| crystal | symmetry | case | method | remark | magnetic moment [μB/atom] | lab value |
|---|---|---|---|---|---|---|
| γ′-Fe₄C | - | - | GGA-PBE | - | 1.63 | - |
| CoPtB | Ima2, No. 46 | - | AM05 | - | 0.19 | - |
| FeSi (iron monosilicide) | P6/mmm, No. 191 | - | revPBE | - | 0.59 | FeSi (phase not stated): saturation moment per atom = 0.1 μB (5 K, disordered alloy, per Fe atom, magnetisation measurements) |
| Fe₃Ir₄In | Pmmm, No. 47 | - | GGA-PBEsol | - | 1.53 | - |
| Ti₄CoSb₂ | I4/mcm, No. 140 | - | GGA-PBE | - | 0.00 | - |
| PbFeO₂ | P4/mmm, No. 123 | - | GGA-PBEsol | - | 0.78 | - |
| Hf₃Co₂Cu₂Sn₄ | C2/m, No. 12 | - | GGA-PBE | - | 0.06 | - |
| Ti₄MnTl₂ | I4/mcm, No. 140 | - | GGA-PBE | - | 0.00 | - |
| ErS | F-43m | -2.25% biaxial strain in the (001) plane | GGA-PBE | - | 1.16 | - |
| K2OsCl5Br | I4mm | +1.5% biaxial strain in the (001) plane | GGA-PBE | - | 0.22 | - |
| Sn₃V₃P₈ | P6̄, No. 174 | 1 GPa | GGA-PBE | - | 0.13 | - |
| VNbO4 | I-4m2 | +1% biaxial strain in the (100) plane | GGA-PBEsol | - | 0.31 | - |
| Na₅CrF₈ | R3̄m, No. 166 | - | PBE+U | - | 0.21 | - |
| CsMnTiF₇ | Cmcm, No. 63 | - | r²SCAN | - | 0.50 | - |
| VPbAs₂Cl₂ | P2/m, No. 10 | 0.5 GPa | LDA | - | 0.10 | - |
| RhCo₄Ni₂ | R3m, No. 160 | (0001) biaxial strain, ε = +1.5% | GGA-PBE | - | 1.26 | - |
| CoAg2Cu | Ama2 | +2% uniaxial strain along [010], other dimensions held | GGA-PBE | - | 0.39 | - |
| L10 CoNi | - | 15 GPa | rev-vdW-DF2 | - | 1.10 | CoNi (alloy, Fm-3m) at ambient pressure: saturation moment per atom = 1.235 μB (magnetic induction) |
| LiFe2CuO6 | R32 | - | AM05 | not the ground state | 0.54 | - |
| ZnMn₂Se₄ | Fd3̄m, No. 227 | - | LDA | - | 0.96 | - |
| Sr₂AlMnO₅F | Pmmm, No. 47 | - | GGA-PBEsol | not the ground state | 0.30 | - |
| GdCo₂ | F4̄3m, No. 216 | - | LDA | - | 0.00 | GdCo2 (MgCu2 type, Fd-3m): saturation moment per atom = 1.6 μB |
| FePtAuNi | Pmmm, No. 47 | 8 GPa | WC | - | 0.00 | - |
| FeNiO₂ | P3m1, No. 156 | (0001) biaxial strain, ε = -2.4% | GGA-PBE | doubtful | 1.33 | - |